DFT results

alpha-PtO<sub>2</sub> (No. 164), two-dimensional structure, 3 layers by rev-vdW-DF2 → electron affinity χ 5.8 eV
Zr4Nb2CN5 (P2/m), close pair by AM05 → near-Fermi-level density of states (DOS, window half-width ≈ 0.4 eV) 0.345 states/eV per atom
YScSiO<sub>5</sub> (No. 5), substitutional chlorine impurity at the oxygen site (site 3 of 10), 1 in 20 by GGA-PBE (remark: doubtful: it includes the strain energy of another functional's geometry) → ΔE<sub>sub</sub> 5.6 eV
WSnS2Se2 (P3m1), neutral Se vacancy (next to 3 W), 24-atom cell, from the pure elements by rev-vdW-DF2 → E<sub>form</sub> 3.7 eV
MoTe2, sheet by GGA-PBEsol → electron affinity χ 3.7 eV
γ''-NbNi<sub>3</sub> by SevenNet-l3i5 (machine-learned potential) → E<sub>form</sub> -0.3 eV atom⁻¹ [measured: NbNi3 (Pmmn): formation enthalpy = -130 kJ/mol, or -0.33 eV per atom (give or take 0.049, by calorimetry)]
(0 0 1) tetragonal scheelite BiVO<sub>4</sub> surface, 11.8 Å film by HSE → computed E<sub>g</sub> 3.5 eV
Ag<sub>10</sub>SbPS<sub>8</sub> (No. 8) by GGA-PBEsol → E<sub>form</sub> -0.1 eV atom⁻¹
(0 0 1) VF<sub>2</sub> surface (No. 136), 8.2 Å film by LDA+U → ionisation energy 3.1 eV
(10-10) KSnAs surface (No. 186), 7.1 Å film by GGA-PBEsol → ionisation energy 3.2 eV
zinc-blende AlAs (F-43m), (110) surface, 12.2 Å film by PBE+D4 → ionisation energy 5.3 eV [measured: AlAs (F-43m): ionisation energy = 6 eV]
(0001) hexagonal CrSi<sub>2</sub> surface, 6.3 Å film by r²SCAN → average nearest-neighbour interatomic distance 2.401 Å, film thickness (nucleus to nucleus) 4.293 Å, shortest interatomic distance 2.331 Å
CoRuSi<sub>4</sub> (No. 123) by GGA-PBE → atomic volume 14 Å³ per atom
CdMgZn2O4 (Amm2) by MACE-MPA-0 (machine-learned potential) → atomic volume 14 Å³ per atom
beta-MgCl<sub>2</sub>, two-dimensional structure, 1 layer by PBE0 → electron affinity χ 1.5 eV
(1 0 0) TiSi2-type TiGe<sub>2</sub> surface, 5.0 Å film by r²SCAN (remark: doubtful: it includes the strain energy of another functional's geometry) → surface energy γ 1.5 J/m^2
HfSe2 (P21/c), (001) surface, 6.6 Å film by GGA-PBE → electron affinity χ 4.7 eV
Mg3SbBi (P3m1), neutral O interstitial, under -0.8% of biaxial strain in the (0001) plane, 45-atom cell by HSE → computed largest spacing between adjacent energy levels near the Fermi level 0.806 eV, computed energy gap between occupied and unoccupied states 0.806 eV
ordered W<sub>0.5</sub>Mo<sub>0.5</sub>N (No. 164) by GGA-PBEsol → near-Fermi-level density of states (DOS, window half-width ≈ 0.2 eV) 0.434 states/eV per atom, mean Fermi speed 7.478 10⁵ m/s, G<sub>VRH</sub> 249.4 GPa, Hill Young's modulus E<sub>H</sub> 618.6 GPa, stiffness matrix element C11 649.8 GPa, stiffness matrix element C12 243.5 GPa
WSSe (No. 160), two-dimensional structure, 3 layers by HSE06@PBE (remark: doubtful) → ionisation energy 3.9 eV
BAs (No. 42), two-dimensional structure, 3 layers by rVV10 → electron affinity χ 4.4 eV
In8AsP3Sb4 (P3m1) by GGA-PBEsol → ΔE<sub>mix</sub> vs. P3m1 In<sub>2</sub>AsSb and P3m1 In<sub>2</sub>PSb -0.045 meV/atom
Sb<sub>2</sub>Se<sub>3</sub> (No. 62), two-dimensional structure, 2 layers by HSE06+D3(BJ) → computed minimum direct energy gap 1.355 eV [measured: bulk Sb2Se3 (orthorhombic, Pnma): smallest direct gap = 1.17 eV (298 K)]
(1 0 0) MgTaNbO<sub>6</sub> surface (No. 113), 9.5 Å film by r²SCAN → surface energy γ 1.2 J/m^2
(0 1 0) Ge<sub>2</sub>Sb<sub>2</sub>Te<sub>5</sub> surface (No. 8), 6.0 Å film by optB88-vdW (remark: doubtful: it includes the strain energy of another functional's geometry) → surface energy γ 0.2 J/m^2
Hf<sub>2</sub>ZrCN (No. 160) by PET-OMat-S (machine-learned potential) → E<sub>form</sub> -1.2 eV atom⁻¹
GeSi3C3Sn (Pmm2), neutral Sn vacancy, 32-atom cell, from the pure elements by GGA-PBE → E<sub>form</sub> 0.2 eV
orthorhombic TiNiSi (Pnma), (100) surface, 9.2 Å film by MACE-MPA-0 (machine-learned potential) → surface energy γ 2.6 J/m^2
willemite-II Si3N4 (I-43d), Al substituting for Si, 1 in 12 by r²SCAN → computed largest spacing between adjacent energy levels near the Fermi level 4.567 eV, computed energy gap between occupied and unoccupied states 0.000 eV [measured: undoped Si3N4 (amorphous): band gap = 5.0 eV (approximate value)]
FeCo3B2 (Fmm2) by r²SCAN → near-Fermi-level density of states (DOS, window half-width ≈ 0.2 eV) 0.402 states/eV per atom, spin polarisation in the vicinity of the Fermi level -48.32 %, largest atomic spin magnetic moment 2.641 μ_B
MnS<sub>2</sub> (No. 205) by LDA → near-Fermi-level density of states (DOS, window half-width ≈ 0.4 eV) 0.722 states/eV per atom, spin polarisation in the vicinity of the Fermi level -95.25 %, largest atomic spin magnetic moment 1.281 μ_B [measured: MnS2 (pyrite, Pa-3): ordered moment = 5 μB (for Mn)]
SnGeSb2Te5 (Cm), Cl substituting for Te (site 2 of 5), 1 in 20 by r²SCAN → lattice constant a 13.71 Å, cell length b 6.217 Å, lattice parameter c 9.736 Å, doped-site bond distance d<sub>avg</sub>, averaged over the 4 nearest neighbours 3.154 Å, change in cell volume per atom 0.318 %